Calculated properties

* AlMoTaTi in P4mm, no. 99: HSE06 electronic DOS in a window of about ±0.2 eV centered on the Fermi energy 0.340 states/eV per atom, average Fermi velocity 3.703 10⁵ m/s
* uranium diarsenide in P4/nmm, no. 129, (100) facet, 9.8 Å film: PBEsol electronic DOS in a window of about ±0.2 eV centered on the Fermi energy 1.925 states/eV per atom, spin polarization around the Fermi energy 78.55 %, largest single-site spin moment (m_max) 1.764 Bohr magnetons
* Al4RhLa2Ge2 in I4/mmm, no. 139, (100) facet, 8.5 Å film: N12 (remark: doubtful: it includes the strain energy of another functional's geometry) specific surface energy 1.34 J/m²
* Al3GaNPAs2 in Cm: GFN1-xTB (tight binding) compression modulus 71 GPa
* Na2Mn3Cl8 in R-3m, O substituting for Cl (3-fold site), 1 in 16: PBEsol+U calculated largest energy gap near the Fermi level 3.241 eV, calculated ε(lowest unoccupied) − ε(highest occupied) 0.000 eV
* Fe2YGeP in I4mm, no. 107, neutral yttrium vacancy defect, 25-atom cell: LAK (remark: doubtful: the average over energy may be far from the value at the Fermi level itself, and can even change the other way) electronic DOS in a window of about ±0.4 eV centered on the Fermi energy 0.693 states/eV per atom
* TlLaI, 2D sheet: HSE06 ionization potential (IP) 4.23 eV
* Cd5HgTe6 in R3, neutral Cd vacancy (site 2 of 3), 24-atom cell: PBEsol+D3 (remark: doubtful: the moment doesn't fit the electron count, so bands are partly filled on this k-mesh) calculated largest energy gap near the Fermi level 0.422 eV, calculated ε(lowest unoccupied) − ε(highest occupied) 0.000 eV
* LaAuSTe in Pbcm, Br substituting for S, 1 in 8: HSE06 calculated largest energy gap near the Fermi level 1.230 eV, calculated ε(lowest unoccupied) − ε(highest occupied) 0.000 eV
* CoGa2 in Fddd: HSE06 electronic DOS in a window of about ±0.4 eV centered on the Fermi energy 0.346 states/eV per atom
* ScHfTe4 in P2/m, Zr substituting for Hf, 1 in 4: GAM electronic DOS in a window of about ±0.4 eV centered on the Fermi energy 0.412 states/eV per atom
* AlTa2W5 in Pm: LAK calculated VBM–CBM gap 0.00 eV
* Ti2NiAl3 in P63/mmc: PBEsol compression modulus 133 GPa
* CdTlRbSe2 in C2/m, no. 12, (010) facet, 8.8 Å film: PBEsol ionization potential (IP) 4.13 eV
* half-Heusler IrZrAs: HSE06 calculated smallest direct gap 1.084 eV
* CuCaSrN in Cmcm, no. 63: r2SCAN compression modulus 48 GPa
* chalcopyrite cadmium tin diarsenide, gadolinium-for-cadmium substitution, 1 in 8: HSE06 calculated largest energy gap near the Fermi level 0.381 eV, calculated ε(lowest unoccupied) − ε(highest occupied) 0.000 eV; vs measured: undoped CdSnAs2 (I-42d): band gap 0.26 eV
* magnesium germanium diphosphide in I-42d, no. 122, tin-for-phosphorus substitution, 1 in 16: HSE06 (remark: doubtful: it includes the strain energy of another functional's geometry) energy of substitution 2.06 eV
* GaScMg in P-62m, no. 189, (10-10) facet, 6.0 Å film: HSE06 work function Φ 3.00 eV
* Ti2NbAl9 in I4/mmm, Hf substituting for Ti, 1 in 8: HSE12 electronic DOS in a window of about ±0.4 eV centered on the Fermi energy 0.235 states/eV per atom
* Rh2CuO4 in Fd-3m, no. 227, neutral copper vacancy defect, 28-atom cell: r2SCAN mean outward NN displacement Δr around the defect 0.133 Å, largest displacement of a host atom 0.134 Å
* VZrO4 in P2/c, no. 13, neutral vanadium vacancy defect, 24-atom cell: r²SCAN+rVV10 calculated largest energy gap near the Fermi level 1.201 eV, calculated ε(lowest unoccupied) − ε(highest occupied) 0.000 eV
* La8PtAu2, (110) film, about 10 Å thick (on the ordered crystal's own axes), with Y for the outermost La: r2SCAN electronic DOS in a window of about ±0.2 eV centered on the Fermi energy 1.202 states/eV per atom
* TaCo2Al in Fm-3m: HSEsol net spin magnetization integrated over the cell 16 Bohr magnetons, largest single-site spin moment (m_max) 1.348 Bohr magnetons; vs measured: ordered moment 0.75 μB (for Co)